Computed values

Q: What does N12 give for MgSn3N4 (space group I4/mmm, #139)?
A: The density of states within about 0.2 eV of the Fermi level is 0.204 states/eV per atom.

Q: What does HSE12 give for alpha-germanium(II) telluride (space group R3m, #160)?
A: The theoretical band gap is 0.85 eV.
In the lab, it shows a band gap of 0.6 eV (distorted rock salt).

Q: What does DFT (PBEsol) give for Pd2HfGe2 (space group I4/mmm, #139)?
A: The density of states within about 0.2 eV of the Fermi level is 0.510 states/eV per atom.

Q: What does hybrid DFT (HSE06) give for CoPtGeSi3 (space group R3m, #160)?
A: The lowest optical phonon at the zone centre (negative if imaginary) is 79.66 cm⁻¹.

Task: estimate the PBEsol+SOC result for ZrWCoSi2 (space group I-4m2, #119) (+3% (001) biaxial strain).
Answer: magnetic moment 0.16 μB/atom

Task: estimate the DFT (r2SCAN) result for Zr2Co2Ni (space group Immm, #71) (-1.6% (001) biaxial strain).
Answer: density of states within about 0.2 eV of the Fermi level 1.074 states/eV per atom, energy relative to the unstrained cell 4.841 meV/atom and mean in-plane stress, positive in tension -3.495 GPa

Task: estimate the PET-MAD-S 1.6 (machine-learned potential) result for Mg2CdZnTe4 (space group Cm, #8).
Answer: formation energy -0.83 eV/atom

Task: estimate the DFT (PBEsol) result for LiZrRhGe (space group F-43m, #216).
Answer: lowest optical phonon at the zone centre (negative if imaginary) 178.4 cm⁻¹, mean electronic relative permittivity 17.75, long-wavelength refractive index (mean over directions) 4.213 and birefringence (extraordinary less ordinary index) 0.000

Task: estimate the GW (G₀W₀@PBE) result for InGaN2 (space group P3m1, #156).
Answer: theoretical smallest direct gap 0.745 eV
In experiments on In0.5Ga0.5N (alloy, wurtzite, P63mc), the band gap is 1.75 eV (film, 295 K, optical absorption).

Task: estimate the AM05 result for CaZn2O3 (space group I-4m2).
Answer: electron effective mass 0.27 m_e

Task: estimate the hybrid DFT (HSE06) result for BiSbSTe2 (space group Cm, #8) (remark: doubtful: it includes the strain energy of another functional's geometry).
Answer: formation energy 0.11 eV/atom

Q: What does hybrid DFT (HSE06) give for Fe6AlGe (space group P4/mmm, #123)?
A: The magnetic moment is 2.10 μB/atom.

Q: What does DFT (r2SCAN) give for HfZrS2Se2 (space group P3m1, #156)?
A: The theoretical band gap is 0.93 eV.

Q: What does DFT (PBEsol) give for Ba2AuNiSb2 (space group P-6m2, #187)?
A: The formation energy is -0.75 eV/atom.

Q: What does DFT (r2SCAN) give for Sr2SH2 (space group I4/mmm, #139)?
A: The median energy of the optical transitions is 6.688 eV.

Task: estimate the DFT (PBEsol) result for ScTi2NbO7 (space group Cmcm) (on the lattice of Lu2ScNbO7).
Answer: density of states within about 0.4 eV of the Fermi level 0.620 states/eV per atom, spin polarisation near the Fermi level 59.94 % and largest spin moment on one atom 0.611 μB

Task: estimate the DFT (PBEsol) result for AgCu (space group P4/mmm, #123) (ε = -2.25% along [110], all other strain components zero).
Answer: density of states within about 0.2 eV of the Fermi level 0.276 states/eV per atom, mean Fermi velocity 10.19 10⁵ m/s, energy relative to the unstrained cell 4.196 meV/atom and uniaxial stress, positive in tension -4.136 GPa

Q: What does PET-OMAD-S (machine-learned potential) give for Ir4Rh4Zn4Al3Ga (space group P-42m, #111)?
A: The shear modulus (Hill average) is 97.91 GPa, the Young's modulus (Hill average) is 253.8 GPa, the elastic constant C11 is 308.6 GPa, the elastic constant C12 is 157.0 GPa, the elastic constant C13 is 157.7 GPa and the elastic constant C33 is 307.0 GPa.

Task: estimate the vdW-DF-cx result for Rb4F3Br (space group Pmmm).
Answer: electron effective mass 0.45 m_e

Task: estimate the DFT (r2SCAN) result for ScPt5Sb (space group P4/mmm) (at 1.5 GPa).
Answer: lattice constant a 4.011 Å, lattice constant c 7.468 Å, density 15.79 g/cm³, mean distance to the nearest neighbour 2.714 Å, shortest distance from Sc to its first shell of neighbours 2.802 Å and longest distance from Sc to its first shell of neighbours 2.836 Å

Task: estimate the LMBJ result for C4O6 (space group P21/c, #14).
Answer: theoretical smallest direct gap 5.423 eV

Task: estimate the DFT (r2SCAN) result for Sc2In3Al2N7 (space group I4mm, #107) (same cell size and shape as Sc2In3Ga2N7).
Answer: mean distance to the nearest neighbour 2.160 Å and mean distance from the Al site to its 6 nearest neighbours 2.220 Å

Task: estimate the r²SCAN+SOC result for USbBi (space group P4/nmm, #129).
Answer: magnetic moment 0.65 μB/atom

Task: estimate the r²SCAN50 result for SrPbLa2CoTe2O12 (space group R3).
Answer: largest spin moment on one atom 2.818 μB